Computed values

PBEsol+U gives Ba2TaMnO6 (Fm-3m) (remark: not the ground state) an average DOS within approximately ±0.2 eV of the Fermi level of 0.148 states/eV per atom, a spin polarization P close to the Fermi level of 100 % and a largest on-site spin moment of 4.026 μ_B.
r2SCAN predicts that Al₆AgIrTi (#99) has an average DOS within approximately ±0.2 eV of the Fermi level of 0.367 states/eV per atom.
HSE06 gives Al₃Cu₂Rh (#164) an average DOS within approximately ±0.2 eV of the Fermi level of 0.175 states/eV per atom.
PBEsol gives YLa₂O₃ (#164) ((0001) plane strained biaxially by -2.4%) an average DOS within approximately ±0.2 eV of the Fermi level of 0.450 states/eV per atom, a total energy per atom referenced to zero strain of 10.44 meV per atom and an average in-plane normal stress (+ tensile, − compressive) of -4.578 GPa.
SCAN predicts that Au₂Ta (#191) has an average DOS within approximately ±0.2 eV of the Fermi level of 0.282 states/eV per atom and a ⟨v_F⟩ of 7.023 10⁵ m/s.
TM predicts that CoB (#62) has an average DOS within approximately ±0.2 eV of the Fermi level of 0.219 states/eV per atom.
HSE06 gives Ni₅Cr (#216) (remark: not the ground state) an average DOS within approximately ±0.2 eV of the Fermi level of 0.518 states/eV per atom, a spin polarization P close to the Fermi level of -44.70 % and a largest on-site spin moment of 3.808 μ_B.
GFN1-xTB (tight binding) gives 2H-NbS2 (P63/mmc) (remark: doubtful: it relaxed to a cell whose proportions differ from the given one's by over 8%) an average DOS within approximately ±0.2 eV of the Fermi level of 1.397 states/eV per atom.
LDA gives Al₂Fe₂La₂C (#12) ((001) plane strained biaxially by +0.8%) an average DOS within approximately ±0.2 eV of the Fermi level of 0.725 states/eV per atom, a total energy per atom referenced to zero strain of 1.171 meV per atom and an average in-plane normal stress (+ tensile, − compressive) of 1.294 GPa.
LDA gives Ta3AsP2 (P-6m2) an average DOS within approximately ±0.2 eV of the Fermi level of 0.158 states/eV per atom.
LDA predicts that Fe₂Pt (#225) has an average DOS within approximately ±0.2 eV of the Fermi level of 1.241 states/eV per atom, a ⟨v_F⟩ of 2.252 10⁵ m/s, a spin polarization P close to the Fermi level of -69.73 % and a largest on-site spin moment of 2.736 μ_B.
LDA gives AuRuHfMg (#216) (lattice parameters set to MgHfRuRh values) an average DOS within approximately ±0.2 eV of the Fermi level of 0.514 states/eV per atom and a ⟨v_F⟩ of 5.627 10⁵ m/s.
PBEsol gives SnNiPd (#129) an average DOS within approximately ±0.2 eV of the Fermi level of 0.265 states/eV per atom, an intraband plasma frequency ω_p (isotropic average) of 3.321 eV, an in-plane Drude plasma frequency of 3.459 eV, a Drude ħω_p (c-axis component) of 3.027 eV, an orientationally averaged ρλ figure of merit of 23.71 10⁻¹⁶ Ω m² and a basal-plane resistivity scaling figure of merit (ρ_0λ) of 21.59 10⁻¹⁶ Ω m².
r2SCAN+rVV10 predicts that tetragonal Fe₂B has an average DOS within approximately ±0.2 eV of the Fermi level of 0.471 states/eV per atom, a spin polarization P close to the Fermi level of -52.21 % and a largest on-site spin moment of 2.440 μ_B. As measured, Fe2B (I4/mcm) has an ordered moment of 1.9 μB (tetragonal CuAl2-type, for Fe).
LDA gives SrNbIr2Al (I-4m2) an average DOS within approximately ±0.2 eV of the Fermi level of 0.948 states/eV per atom.
HSEsol gives Ga₂NiRuCa (#119) an average DOS within approximately ±0.2 eV of the Fermi level of 0.176 states/eV per atom.
PBEsol predicts that La₃NAs₂ (#71) has an average DOS within approximately ±0.2 eV of the Fermi level of 0.200 states/eV per atom, an arithmetic mean of the Voigt and Reuss shear moduli of 42.80 GPa, an E_Hill of 109.2 GPa, a Poisson's ratio from the Hill-averaged bulk and shear moduli of 0.275, a polycrystalline longitudinal sound velocity of 4.616 km s⁻¹ and a polycrystalline transverse sound velocity of 2.571 km s⁻¹.
HSE12s gives GeSiC (#164) an average DOS within approximately ±0.2 eV of the Fermi level of 0.053 states/eV per atom.
PBEsol gives SnCu₂Mg (#225) an average DOS within approximately ±0.2 eV of the Fermi level of 0.276 states/eV per atom, a ⟨v_F⟩ of 8.897 10⁵ m/s, an elastic constant C11 of 86.39 GPa, an elastic constant C12 of 92.07 GPa and an elastic constant C44 of 35.67 GPa.
r2SCAN predicts that ordered Ba₁.₅Sr₀.₅N₂Br (#1) has an average DOS within approximately ±0.2 eV of the Fermi level of 0.459 states/eV per atom.
PBEsol predicts that B20 PtAl (P213) (+1.6% biaxial strain in the (111) plane) has an average DOS within approximately ±0.2 eV of the Fermi level of 0.211 states/eV per atom, a total energy per atom referenced to zero strain of 6.929 meV per atom and an average in-plane normal stress (+ tensile, − compressive) of 4.638 GPa.
PBEsol predicts that MnTe (F-43m) (remark: not the ground state) has an average DOS within approximately ±0.2 eV of the Fermi level of 0.616 states/eV per atom, a ⟨v_F⟩ of 2.131 10⁵ m/s, a spin polarization P close to the Fermi level of -55.92 % and a largest on-site spin moment of 4.150 μ_B. Measurements on MnTe (NiAs type, P63/mmc) find an ordered moment of 5 μB (for Mn).
HSE03+SOC gives CuAgAu₂ (#65) an average DOS within approximately ±0.2 eV of the Fermi level of 0.250 states/eV per atom and a ⟨v_F⟩ of 12.06 10⁵ m/s.
r2SCAN+SOC gives MoVSb₄ (#8) an average DOS within approximately ±0.2 eV of the Fermi level of 0.474 states/eV per atom.